Task: estimate the r2SCAN result for TaAuN2 (R-3m).
Answer: volume 13.4 Å3/atom

Q: What does PBEsol give for ordered Si0.25Ge0.75 (P3m1)?
A: The volume is 22.0 Å3/atom.

Q: What does SevenNet-l3i5 (machine-learned potential) give for NbTaC (P3m1) ((11-20) biaxial strain, ε = -1.5%)?
A: The volume is 14.0 Å3/atom.

Q: What does PET-OMat-S (machine-learned potential) give for TaPb2FeO6 (C2/m)?
A: The volume is 13.0 Å3/atom.

Task: estimate the rigid-ion Morse (force field) result for ordered Sn0.25Ge0.5Si0.25O2 (Imm2) (pressurized to 8 GPa).
Answer: volume 9.5 Å3/atom

Q: What does LDA give for ordered Hf0.875Zr0.125C (C2/m) (pressurized to 5 GPa)?
A: The volume is 11.8 Å3/atom.

Q: What does r2SCAN+rVV10 give for CuSnS2 (P4mm) (pressurized to 2 GPa)?
A: The volume is 20.4 Å3/atom.

Q: What does PBE give for ordered AlSb0.5As0.5 (R3m)?
A: The volume is 26.8 Å3/atom.

Task: estimate the LDA result for B6N5Sb (P-62m).
Answer: volume 10.4 Å3/atom

Q: What does LDA give for ordered Hf0.5Zr0.5S2 (P-3m1) (pressurized to 4 GPa)?
A: The volume is 19.3 Å3/atom.

Q: What does PBEsol give for Sc3RuC4 (Immm)?
A: The volume is 11.2 Å3/atom.
In the lab, it shows a volume of 11.51 Å³/atom (293 K, diffraction).

Task: estimate the r2SCAN result for HgCd2Te3 (I-4m2) ((001) biaxial strain, ε = -1.6%).
Answer: volume 35.0 Å3/atom